## triclinic Cs3Mn2NiO6 [#1]
PBE+U results
lattice constant a: 6.877 Å
lattice constant b: 8.391 Å
lattice constant c: 8.596 Å

## hexagonal CuIn2GeO6 [#187]
r2SCAN meta-GGA results
remark: doubtful
density of states within about 0.2 eV of the Fermi level: 0.098 states/eV per atom
spin polarisation near the Fermi level: -36.74 %

## cubic SrVO3 [#221], antiferromagnetic order between adjacent (111) planes
DFT (PBE) results
density: 5.396 g/cm³
mean distance to the nearest neighbour: 2.089 Å

## hexagonal Na3Sb [P63/mmc], at 4 GPa
GLLB-SC results
computed smallest direct gap: 2.397 eV
expt.: Na3Sb (α, P63/mmc) at ambient pressure: band gap = 1.1 eV

## trigonal HfSi3O8 [#143], at 1.5 gigapascals
DFT (PBEsol) results
volume: 17 Å³ per atom

## trigonal InGaSb2 [#156], -1% uniaxial deformation along [11-20]
DFT (PBEsol) results
energy relative to the unstrained cell: 0.650 meV/atom
uniaxial stress, positive in tension: -0.635 GPa

## trigonal BaSrCaMgSi2O8 [#156], +1.5% uniaxial deformation along [0001]
PET-OMAD-S (machine-learned potential) results
energy relative to the unstrained cell: 1.914 meV/atom
uniaxial stress, positive in tension: 3.150 GPa

## hexagonal Ca3Ag3PAs2 [#174]
DFT (PBEsol) results
remark: doubtful
shear modulus (Hill average): 44.11 GPa
Young's modulus (Hill average): 110.2 GPa
elastic constant C11: 127.0 GPa
elastic constant C12: 40.57 GPa
elastic constant C13: 48.22 GPa
elastic constant C33: 129.5 GPa

## trigonal Li3Ag3SbAs [#156]
MACE-MPA-0 (machine-learned potential) results
elastic constant C11: 76.67 GPa
elastic constant C12: 49.55 GPa
elastic constant C13: 22.23 GPa
elastic constant C33: 83.98 GPa
elastic constant C44: 5.47 GPa

## monoclinic InAlO3 [#12]
DFT (PBEsol) results
electron effective mass: 0.25 electron masses

## VTi3Si2Ge2 [Pm], on the lattice of HfTi3Si2Ge2
LAK results
density of states within about 0.2 eV of the Fermi level: 0.523 states/eV per atom

## Janus SnSSe [#156]
r2SCAN+rVV10 results
remark: doubtful: it includes the strain energy of another functional's geometry
formation energy: -0.5 eV per atom

## fcc Ti, (110) plane strained biaxially by +1.5%
DFT (PBEsol) results
density of states within about 0.2 eV of the Fermi level: 1.674 states/eV per atom
mean Fermi velocity: 3.498 10⁵ m/s
energy relative to the unstrained cell: 3.309 meV/atom
mean in-plane stress, positive in tension: 2.713 GPa

## hexagonal SbBN2 [#187], fixed AlBN2 cell
rev-vdW-DF2 results
mean distance to the nearest neighbour: 1.660 Å
mean distance from the Sb site to its 3 nearest neighbours: 1.660 Å

## tetragonal BaTiO3 [#99], (110) plane strained biaxially by +0.8%
PBEsol0 results
computed smallest direct gap: 4.320 eV
expt.: unstrained BaTiO3 (P4mm): smallest direct gap = 3.05 eV (298 K, optical absorption)

## tetragonal Na3V6N11 [#100], at 10 gigapascals
DFT (PBEsol) results
lattice constant a: 10.94 Å
lattice constant c: 3.824 Å
density: 3.838 g/cm³
mean distance to the nearest neighbour: 1.891 Å
shortest distance from Na to its first shell of neighbours: 2.607 Å
longest distance from Na to its first shell of neighbours: 3.267 Å

## monoclinic W2S3Se [#8], -1.5% uniaxial deformation along [010]
PBE+D3(BJ) results
longest distance from Se to its first shell of neighbours: 2.542 Å
mean transverse strain: 0.304 %

## orthorhombic K5AuO2I2 [#55], at 4 gigapascals
WC results
electron effective mass: 0.80 electron masses

## monoclinic WMoS4 [#8], (100) plane strained biaxially by -3.6%
DFT (PBE) results
computed smallest direct gap: 1.419 eV
expt.: unstrained Mo0.5W0.5S2 (alloy, 2H, P63/mmc): smallest direct gap = 1.94 eV (80 K, reflectance spectroscopy)

## MgHgF4 [Cmmm]
DFT-LDA results
formation energy: -2.5 eV per atom

## monoclinic Hf2TiCrN4 [#10], (100) plane strained biaxially by -1.5%
MACE-MPA-0 (machine-learned potential) results
energy relative to the unstrained cell: 5.867 meV/atom
mean in-plane stress, positive in tension: -6.043 GPa

## hexagonal V3As2Se3 [#189]
DFT (PBEsol) results
lattice constant a: 7.016 Å
lattice constant c: 3.205 Å
density: 6.559 g/cm³
mean distance to the nearest neighbour: 2.482 Å

## Zr3Mo2AlN6 [P3m1], +3% uniaxial strain along [0001], other dimensions held
PET-OMAD-S (machine-learned potential) results
energy relative to the unstrained cell: 16.63 meV/atom
uniaxial stress, positive in tension: 16.53 GPa

## Pb2SrIrO6 [Fm-3m], at 3 GPa
DFT-LDA results
volume: 14 Å³ per atom

## PtPdS4, 2D sheet, biaxial in-plane strain ε = -1.5%
rev-vdW-DF2 results
ionization energy: 6.1 eV

## monoclinic BaSc2ZrS4 [#12], (001) plane strained biaxially by +0.75%
MACE-MPA-0 (machine-learned potential) results
energy relative to the unstrained cell: 0.952 meV/atom
mean in-plane stress, positive in tension: 0.903 GPa

## orthorhombic HfZr2TiN4 [#25], Pmm2 ordering, 62% unlike pairs
DFT (PBE) results
lattice constant a: 3.131 Å
lattice constant b: 5.407 Å
lattice constant c: 5.413 Å
density: 8.424 g/cm³
mean distance to the nearest neighbour: 2.245 Å

## monoclinic PtNi4Zn5 [#12], -1.5% uniaxial deformation along [100]
DFT (PBE) results
remark: doubtful
density of states at the Fermi level: 0.253 states/eV per atom

## anatase-type SnO2, -3% uniaxial deformation along [110]
PET-OMat-S (machine-learned potential) results
energy relative to the unstrained cell: 4.275 meV/atom
uniaxial stress, positive in tension: -3.141 GPa

## tetragonal Tl2SbBi [#123], fixed In2SbBi cell
PBE+D3(BJ) results
remark: doubtful
density of states within about 0.2 eV of the Fermi level: 0.478 states/eV per atom
mean Fermi velocity: 5.617 10⁵ m/s

## B6N5P [P-6m2]
DFT-LDA results
computed band gap: 0.2 eV

## orthorhombic SrTiPt2Ga2 [#44]
DFT (PBE) results
longest distance from Sr to its first shell of neighbours: 3.858 Å